DFT results

According to GGA-PBEsol, TiWAl₁₀ [P312] (remark: doubtful) has a max. atomic spin moment m_s of 0.305 Bohr magnetons.
According to LDA+U, ordered K₀.₅Rb₀.₅UO₃ [Fm3̄m] (+2% [111] uniaxial strain) has a max. atomic spin moment m_s of 0.854 Bohr magnetons, an E_strain of 2.661 meV/atom and a σ (uniaxial, tension positive) of 2.727 GPa.
At the HSE06 level, CuMoF₆ [P6₃/mmc] shows a max. atomic spin moment m_s of 0.857 Bohr magnetons.
According to HSE06+D3(BJ), O [P42/mnm] has a max. atomic spin moment m_s of 0.644 Bohr magnetons.
According to r²SCAN, VHfS₄ [I4̄] (antiferromagnetic order between adjacent (001) planes) has a max. atomic spin moment m_s of 0.963 Bohr magnetons.
At the BLYP level, CsYMnCl6 [P-31c] shows a max. atomic spin moment m_s of 4.489 Bohr magnetons.
According to r²SCAN, HgCr₂O₄ [I4₁/amd] has a max. atomic spin moment m_s of 2.432 Bohr magnetons. In experiments on HgCr2O4 (Fd-3m), the ordered moment is 1.74 μB (for Cr, assuming a single magnetic phase, at a low temperature, by neutron diffraction, on a polycrystal).
At the GGA-PBEsol level, MgMnSe₂ [P4̄m2] shows a max. atomic spin moment m_s of 4.278 Bohr magnetons, a magnetocrystalline anisotropy energy E_MCA (positive favors an easy axis) of 0.026 meV/atom, a magnetocrystalline anisotropy energy per unit volume (positive values favor an easy axis) of 0.163 MJ/m³ and an orbital moment of the most magnetic element of 0.012 Bohr magnetons.